Computed values

- ordered Ga0.75Al0.25N [P3m1, trigonal], at a (0001) biaxial strain of +3%: vdW-DF-cx calculated widest band gap in the vicinity of the Fermi level 1.996 eV, calculated electronic gap between occupied and empty levels 1.996 eV [measured: Ga0.75Al0.25N (alloy, P63mc): band gap = 3.95 eV (film, 106 nm, 300 K, spectroscopic ellipsometry)]
- ordered Sn0.5Si0.5O2 [I-4, tetragonal]: PBE lattice constant a 5.319 angstrom, unit-cell edge length c 7.829 angstrom, mass density 3.161 g/cm3, average nearest-neighbor distance 1.700 angstrom, minimum distance between any two atoms 1.650 angstrom
- CdHg4ZnSe6 [Cm, monoclinic], (010) face, 12.8 Å thick film: Stillinger-Weber (force field) E_surf 0.54 J/m2
- BaPbTi2O6 [Imm2, orthorhombic]: HSE06 calculated widest band gap in the vicinity of the Fermi level 3.779 eV, calculated electronic gap between occupied and empty levels 3.779 eV